DFT results

We ran DFT-r2SCAN on BiIrO4 in P2_1/c, monoclinic and found that its average volume per atom is 13 Å³/atom. When Mg2MnTeO6 in R3 is calculated with r2SCAN+U, the average volume per atom is 11 Å³/atom. We ran DFT-r2SCAN on Pa3P4 in I-43d and found that its average volume per atom is 20 Å³/atom. Measurements on it find a volume of 20.00 Å³/atom (diffraction). We ran DFT-r2SCAN on Na3NbO4 in C2/m and found that its average volume per atom is 12 Å³/atom. Measurements on it find a volume of 12.16 Å³/atom (20 K, diffraction). When Sr2MnGe2O7 in P-42_1m, tetragonal is calculated with r2SCAN+U, the average volume per atom is 15 Å³/atom. We ran DFT-r2SCAN on spodumene (LiAlSi2O6) and found that its average volume per atom is 10 Å³/atom. In experiments on it, the volume is 9.73 Å³/atom (297 K, diffraction). When SrV10O15 in Cmce, orthorhombic is calculated with r2SCAN+U, the average volume per atom is 11 Å³/atom. In the lab, SrV10O15 (Cmce) shows a volume of 10.29 Å³/atom (diffraction). When rhombohedral CsGeBr3 in R3m is calculated with r2SCAN+rVV10, the average volume per atom is 35 Å³/atom. When LuBi3O6 in R-3, rhombohedral is calculated with DFT-r2SCAN, the average volume per atom is 17 Å³/atom. When PrNi2B2C in I4/mmm, tetragonal is calculated with DFT-r2SCAN, the average volume per atom is 11 Å³/atom. We ran DFT-r2SCAN on Zr3WN6 in Cmc21 and found that its average volume per atom is 12 Å³/atom. When ScB2C2 in Pbam is calculated with DFT-r2SCAN, the average volume per atom is 9 Å³/atom. When GdMoO5 in P21/c is calculated with DFT-r2SCAN, the average volume per atom is 15 Å³/atom. We ran DFT-r2SCAN on Mn4P6N12S in I-43m, cubic and found that its average volume per atom is 12 Å³/atom. We ran r2SCAN+rVV10 on BaTbAgS3 in C2/m, monoclinic and found that its average volume per atom is 24 Å³/atom. When LiBa2Fe2N3 in C2/c, monoclinic is calculated with DFT-r2SCAN, the average volume per atom is 17 Å³/atom. When Cs2CaF4 in I4/mmm, tetragonal is calculated with DFT-r2SCAN, the average volume per atom is 21 Å³/atom. We ran r2SCAN+rVV10 on Ca3Se2S in Immm and found that its average volume per atom is 25 Å³/atom. We ran DFT-r2SCAN on β-CdP2 and found that its average volume per atom is 23 Å³/atom. In experiments on CdP2 (P43212), the volume is 23.04 Å³/atom (diffraction). We ran r2SCAN+rVV10 on Ba2LaInS5 in Cmc2_1, orthorhombic and found that its average volume per atom is 28 Å³/atom. When BaPbF6 in R-3m, rhombohedral is calculated with DFT-r2SCAN, the average volume per atom is 16 Å³/atom. Experiment gives it a volume of 15.08 Å³/atom (diffraction). We ran DFT-r2SCAN on Ga2GeO5 in Cmcm, orthorhombic and found that its average volume per atom is 11 Å³/atom. When CdZnSeS in P3m1, trigonal is calculated with DFT-r2SCAN, the average volume per atom is 24 Å³/atom. We ran DFT-r2SCAN on Mg5CdS6 in C2/m and found that its average volume per atom is 18 Å³/atom.